Simulation summary

## Sn2AlNbO6 (Pmm2), at the lattice parameters of Pb2AlNbO6
HSE12 results
theoretical band gap: 2.59 eV

## Ga2O3 (Pbcn)
TASK results
theoretical band gap: 4.29 eV
measured: Ga2O3 (beta (monoclinic), C2/m): band gap 4.7 eV (XPS O 1s energy loss)